DFT results

rMS-RPBEl run on BaPtGaSn2 (I4mm) finished: E_form = -0.74 eV per atom
optB86b-vdW run on Pt5Zn3 (Cmmm, orthorhombic) (remark: doubtful: it includes the strain energy of another functional's geometry) finished: E_form = -0.43 eV per atom
r²SCAN run on RhAuGa3 (C2/m) finished: E_form = -0.34 eV per atom
r²SCAN run on ordered HMg0.5Hg0.5OF (Pm, monoclinic) finished: E_form = -1.86 eV per atom
PET-MAD-S 1.6 (machine-learned potential) run on HfWSi2C4 (P3m1) finished: E_form = -0.02 eV per atom
HSE run on Ti2TaMo3 (P3m1, trigonal) (remark: doubtful: it includes the strain energy of another functional's geometry) finished: E_form = -0.06 eV per atom
HSE06+D3(BJ) run on V2Sn3S10 (C2/m, monoclinic) (remark: doubtful: it includes the strain energy of another functional's geometry) finished: E_form = -0.77 eV per atom
LDA run on MnCo4 (I4/m, tetragonal) (remark: doubtful: it includes the strain energy of another functional's geometry) finished: E_form = 0.23 eV per atom
MACE-MPA-0 (machine-learned potential) run on YTaO4 (yttrium tantalate) (Pmn21, orthorhombic) finished: E_form = -3.22 eV per atom [lab value: YTaO4 (M' monoclinic, P2/c): formation enthalpy = -2067 kJ/mol (powder, 298 K, oxide melt solution calorimetry with literature oxide enthalpies)]
r²SCAN run on La3GeS2 (Immm, orthorhombic) finished: E_form = -2.02 eV per atom
GGA-PBEsol run on VWO5 (C2/c, monoclinic) finished: E_form = -2.26 eV per atom
PET-OMAD-S (machine-learned potential) run on La4RuZn2 (C2/m, monoclinic) finished: E_form = -0.35 eV per atom
r²SCAN run on CaCu2In (Pmma, orthorhombic) finished: E_form = -0.28 eV per atom
r²SCAN+rVV10 run on Ca2AgC (Cmcm, orthorhombic) (remark: doubtful: it includes the strain energy of another functional's geometry) finished: E_form = 0.19 eV per atom
GGA-PBEsol run on Ni3Cu2Al5 (Cmmm, orthorhombic) finished: E_form = -0.50 eV per atom
r²SCAN run on Fe8GaSn5Ge2 (I4/mmm, tetragonal) finished: E_form = 0.52 eV per atom
HSE run on CaLaZn (I4mm, tetragonal) (remark: doubtful: it includes the strain energy of another functional's geometry) finished: E_form = -0.17 eV per atom
r²SCAN run on Ti4Mn4Co4Sn3Ge (P-43m) finished: E_form = -0.19 eV per atom
r²SCAN run on CoCu2Al4 (Cm, monoclinic) finished: E_form = -0.18 eV per atom
rVV10 run on ZrSnS4 (Cm) finished: E_form = -1.03 eV per atom
HSE run on Hf3Ru2Ni (P4/mmm, tetragonal) (remark: doubtful: it includes the strain energy of another functional's geometry) finished: E_form = -0.75 eV per atom
r²SCAN+D3(BJ) run on InGa2TeSe2 (Cm, monoclinic) finished: E_form = -0.56 eV per atom
PET-MAD-S 1.6+D3(BJ) (machine-learned potential) run on Sn4GeS4Se6 (Cm), sheet, 1 layer finished: E_form = -0.36 eV per atom
LDA run on Ba2CaSeO6 (Fm-3m) (remark: doubtful: it includes the strain energy of another functional's geometry) finished: E_form = -2.61 eV per atom